According to r²SCAN+rVV10, As9P2Rb3 (Pbcn, no. 60) has a cell volume per atom of 31.5 Å3/atom.

According to Boltzmann equation in PET-MAD, on a structure that the potential relaxed and DFT didn't, Ga4P4SZn (R3m, no. 160) (temperature: 300, grain: 20) has a coherence fraction κ_C/κ_L at 300 K (MLIP, BTE) of 0.60 %, a τ_4ph⁻¹/τ_tot⁻¹ for heat-carrying phonons at T = 300 K (machine-learned potential, Boltzmann equation) of 11.2 %, a mean free path above which phonons carry half of the heat at 300 K (Boltzmann transport, machine-learned potential) of 451.7 nm, a κ_ph(300 K) along a from Boltzmann transport with a machine-learned force field of 34.30 W/m·K, a phononic thermal conductivity κ_ph parallel to the crystallographic b axis at 300 K from the BTE with a machine learning potential (MLP) of 34.30 W/m·K and a lattice thermal conductivity κ_L in the c direction at 300 K from the phonon BTE with a machine learning interatomic potential of 30.11 W/m·K.

At the phonons at Γ and the response to a field (r²SCAN) level, Cu2WTe4 (I-42m) (temperature: 600, bands: hse06, carriers: holes, doping: 19) shows a static dielectric constant ε_s (AMSET input) of 9.8 and a polar phonon effective energy ħω_eff of 15 meV.

According to anisotropic Eliashberg theory in r²SCAN, Al4CoSi (I4/mcm, no. 140) (spin-orbit: if heavy) has a T_c (anisotropic Eliashberg, r2SCAN, any SOC correction included) of 2.2 K.

According to r2SCAN, the (116) surface plane of Co3Fe8Pt (I4/mmm, no. 139) has an E_vac − E_F of 4.86 eV.

At the a thermal average over PBEsol's bands (fitted to HSE06's, with spin-orbit coupling) level, AgScSe2 (P-3m1) (carriers: holes) shows a valence-band conductivity effective mass based on HSE06 bands of 0.326 m_e.

According to r2SCAN, MoSi4Ti (P4/mmm, no. 123) (remark: the magnetic order is undecided) has a net spin moment of 0.00 μB per atom.

According to r²SCAN+rVV10 with the gap of HSE06, with independent particles, CdLiSb (F-43m, no. 216) has a film k at 365 nm of 1.83 and a n_film(365 nm) of 3.93.

According to r2SCAN, N16TiZn8Zr7 (Pm, no. 6) has a largest e_33 over all crystal orientations of 2.19 C/m2, a d_33,max of 35.8 pC/N, a piezoelectric voltage coefficient g_33 along the direction of its maximum of 153.8 mV m/N, a largest shear piezoelectric strain constant of 41.6 pC/N, a hydrostatic piezoelectric coefficient d_h of 9.8 pC/N and a highest piezoelectric coupling k² for thickness-longitudinal vibration of 17.8 %.

According to r2SCAN, CaHgSe2 (R-3m, no. 166) has a net spin moment of 0.00 μB per atom.

Experiment gives WO3 (monoclinic) a band gap of 2.6 eV (approximate value). According to r²SCAN+U, WO3 (P21/c) has a calculated VBM–CBM gap of 2.31 eV.

According to Boltzmann equation in r²SCAN+U+rVV10, Cl6KNaTi (P21, no. 4) (temperature: 300) has a mean phonon Γ/ω at 300 K (r2SCAN+U BTE) of 14.97 %.

According to r²SCAN+rVV10, AgIn4Rh3 (Im-3m, no. 229) has a cell volume per atom of 16.9 Å3/atom.

According to HSE06, PbS2Sr (P4/mmm, no. 123) has a calculated smallest direct gap of 1.34 eV.

At the r2SCAN level, the (101) surface plane of C2Si (P43212, no. 96) shows an E_surf of 1.20 J/m^2.

At the r2SCAN level, C2N7Na5 (I4/mmm, no. 139) shows a K_0 of 48 GPa.

At the r2SCAN level, BeLi2O4Si (I-4, no. 82) (temperature: 300) shows a lattice thermal conductivity κ_L in the c direction at 300 K from the phonon BTE with the r2SCAN functional of 32.92 W/m·K.

At the r²SCAN+rVV10 level, the (123) surface plane of Te4Tl2Zn3 (Ibam, no. 72) shows an E_surf of 0.34 J/m^2.

At the r2SCAN level, sulvanite-type Cu3TaTe4 (temperature: 300) shows a largest eigenvalue of κ_lat (r2SCAN, phonon BTE, T = 300 K) of 4.43 W/m·K, an isotope-pure κ_ph at T = 300 K, averaged over directions (BTE, r2SCAN) of 4.49 W/m·K, a four-phonon (4ph) share of scattering among the phonons responsible for heat transport at 300 K from the Peierls–Boltzmann equation in r2SCAN of 8.1 %, a mean free path above which phonons carry half of the heat at 300 K (Boltzmann transport, r²SCAN) of 69.9 nm, a κ_L along a at 300 K (BTE, r2SCAN) of 4.43 W/m·K and a lattice contribution to the thermal conductivity along b at 300 K (Boltzmann transport, r2SCAN meta-GGA) of 4.43 W/m·K.

According to r²SCAN+rVV10, the (110) surface plane of GaNaTe2 (I4/mcm, no. 140) has a VBM depth below vacuum of 3.99 eV.

According to r²SCAN+rVV10, Tl4Ge8S3 (P-3m1) has a crystallographic density D_x of 6.80 g/cc, a formation energy with respect to competing phases of 170 meV/atom, an energy of cohesion of 3.47 eV atom⁻¹ and a N(E_F) of 0.16 per eV per atom.

In the lab, AsNaS2 (P21/c) shows a volume of 23.00 Å³/atom (diffraction). According to r²SCAN+rVV10, AsNaS2 (Cc, no. 9) has a cell volume per atom of 23.0 Å3/atom.

At the r²SCAN, without spin-orbit coupling, over all directions level, H4O2SrY2 (I4/mmm, no. 139) shows a conduction-band effective mass of 1.00 m_e.

According to r2SCAN, Sr3ZnSi2O8 (C2/c) has a net spin moment of 0.00 μB per atom.